## monoclinic molybdenum dibromide dioxide [Cc]
rev-vdW-DF2 results
volume: 22.5 Å³ per atom

## intermetallic ZrGa3, thin film exposing the (100) face, about 10 Å thick, with silicon in place of the outermost gallium
DFT (PBEsol) results
work function: 4.27 eV

## YScAlN3 [P3m1], (11-20) surface, 9.6 Å film
DFT (PBE) results
ionization energy: 3.19 eV

## CsCl-type YCu, neutral Cu_Y, yttrium-rich, 32 atoms/cell
PET-MAD-S 1.6 (machine-learned potential) results
formation energy: 1.94 eV

## cubic vanadium(311) surface [Im-3m], 4.1 Å thick film
DFT (PBEsol) results
work function: 3.27 eV
experimental value: V (Im-3m): work function 4.3 eV

## cubic Pb4Se3S [Pm-3m]
PBE0 results
remark: doubtful: it includes the strain energy of another functional's geometry
energy of mixing from PbS and PbSe in the Fm-3m structure: 9.086 meV/atom

## Au6Cu [R-3m]
PET-MAD-S 1.6 (machine-learned potential) results
formation energy: 0.00 eV per atom

## cadmium nickel titanium telluride CdNiTiTe4, neutral Vac_Cd in a sheet, cell size N_atoms = 28
DFT (PBE) results
height between the outermost atoms: 10.87 Å
mean outward shift of the defect site's first shell of neighbours: -0.204 Å
largest shift of a host atom: 0.479 Å

## rhombohedral Hg2Zn3S4Se(11-20) surface [R3m], 5.9 Å thick film
r2SCAN meta-GGA results
surface energy: 0.35 J/m²

## C, P substituting for C in a sheet, 1 in 32
PW91 results
ionization energy: 4.36 eV

## hydrophilite (calcium chloride), (010)-oriented surface, 12.8 Å thick film
HSE06@PBE results
calculated band gap: 6.72 eV
experimental value: bulk CaCl2 (Pnnm): band gap 10.5 eV (single crystal, XPS and quantum yield)

## hexagonal intermetallic CrSn2(0001) surface [P6422], 12.4 Å thick film
DFT (PBEsol) results
mean distance to the nearest neighbour: 2.828 Å
distance between the film's outermost nuclei: 10.25 Å
shortest distance between two atoms: 2.743 Å

## rhombohedral TaSiC2(11-20) surface [R3m], 4.8 Å thick film
DFT (PBEsol) results
mean distance to the nearest neighbour: 1.889 Å
distance between the film's outermost nuclei: 3.372 Å
shortest distance between two atoms: 1.815 Å

## tetragonal lithium beryllium phosphide LiBeP [P4/nmm], neutral Be_i, 48-atom supercell, referenced to the pure elements
DFT (PBEsol) results
remark: doubtful: it includes the strain energy of another functional's geometry
formation energy: 3.56 eV

## hexagonal hafnium tungsten nitride HfWN2 [P-6m2]
PET-OMAD-S (machine-learned potential) results
formation energy: -1.06 eV per atom

## α-cristobalite GeO2 [P41212]
DFT (PBEsol) results
calculated band gap: 3.38 eV
experimental value: GeO2 (rutile, P42/mnm): band gap 4.68 eV

## tetragonal rhodium nickel arsenide RhNiAs(100) surface [P4/nmm], 8.9 Å thick film
DFT (PBEsol) results
surface energy: 1.78 J/m²

## NiAs-type chromium monotelluride(10-10) surface, 14.0 Å thick film
CHGNet 0.3.0 (machine-learned potential) results
surface energy: 0.15 J/m²

## ilmenite lithium niobate(0001) surface, 14.2 Å thick film
optB88-vdW results
ionization energy: 6.92 eV

## monoclinic tantalum niobium oxide TaNbO5 [P2/m], Zr_Ta, sublattice concentration 1/4
rSCAN results
remark: doubtful: it includes the strain energy of another functional's geometry
substitution energy: 0.87 eV

## orthorhombic cadmium mercury telluride Cd4HgTe5(100) surface [Imm2], 7.0 Å thick film
MACE-MPA-0+D3(BJ) (machine-learned potential) results
surface energy: 0.32 J/m²

## Na5ReO6 [C2/m], neutral Na vacancy (site 2 of 3), 36-atom cell, from the pure elements
LAK results
remark: doubtful: it includes the strain energy of another functional's geometry
formation energy: 4.27 eV

## orthorhombic intermetallic Ir3CoCu2Al6 [Amm2], Ru_Ir (next to 8 Al, 4 Cu and 2 Ir), doped with 16.7% ruthenium
DFT (PBEsol) results
density of states within about 0.4 eV of the Fermi level: 0.353 states/eV per atom

## trigonal In3NPAs [P3m1]
MACE-MPA-0 (machine-learned potential) results
shear modulus (Hill average): 26.18 GPa
Young's modulus (Hill average): 69.97 GPa
elastic constant C11: 109.5 GPa
elastic constant C12: 49.62 GPa
elastic constant C13: 47.01 GPa
elastic constant C33: 137.8 GPa